Calculated properties

Formula  Space group  Case  Method  Remark  Result  measured
Sc₅HfN₆  C2/m  -  GGA-PBEsol  -  volume 11.2 Å³/atom  -
Ag₃PSe₄  Pmn2₁  -  r²SCAN  -  G_Hill 12.64 GPa; Hill-averaged Young's modulus 34.48 GPa; Poisson's ratio ν_H in the Hill approximation 0.364; v_L (polycrystal) 3.219 km/s; transverse sound velocity v_t of the polycrystalline aggregate 1.487 km/s  -
NaBiTi2O6  C2/c  -  GGA-PBEsol  -  ε_s 14.4  Bi0.5Na0.5TiO3 (alloy, perovskite, rhombohedral, R3c): static permittivity = 705 (ceramic, 298 K, at 100 kHz, 95% dense, LCR meter)
C₄₀H₂₄S₂  P-1  -  SCC-DFTB+LJ (tight binding)  -  calculated VBM–CBM gap 1.06 eV  C40H24S2 (P-1): optical gap = 1.81 eV (film, UV-vis absorption onset)
ZrAu₃  Pmmn  +3% biaxial strain in the (010) plane, other dimensions held  GGA-PBEsol  -  DOS within ~0.2 eV of E_F 0.533 states/eV per atom; strain-induced change in total energy 35.03 meV/atom; avg. in-plane stress (+ = tension) 9.720 GPa  -
CSe₂  P4₂/mnm  -  HLE17  doubtful  m_e* 1.85 m_0  -
NiPt₃Si₈  Pm-3m  -1.2% biaxial strain in the (110) plane  AM05  -  volume 15.0 Å³/atom  -
Pb₅S₂SeTe₂  I4mm  -  GGA-PBEsol  -  m_e* 0.66 m_0  -
NiAuSn4  P4/mmm  -  r²SCAN  -  DOS within ~0.2 eV of E_F 0.398 states/eV per atom  -
C₆H₄N₂Se  P2₁/c  -  rVV10  -  frequency of the lowest Γ-point optical mode (negative values denote imaginary frequencies) 34.08 cm⁻¹  -
Sc₄CdCu₂Zn  R-3m  +1.5% biaxial strain in the (0001) plane  GGA-PBEsol  -  volume 18.5 Å³/atom  -
Ca₂V₃O₈  C2/m  -  HSE  -  calculated VBM–CBM gap 2.48 eV  -